Sr2ErRuO6 (P21/c): theory against experiment

Volume
- calculated, PBE: 13.79 Å³/atom
- calculated, r2SCAN: 13.5 Å³/atom
- lab: 13.54 Å³/atom (diffraction)
- lab: 13.48 Å³/atom (diffraction)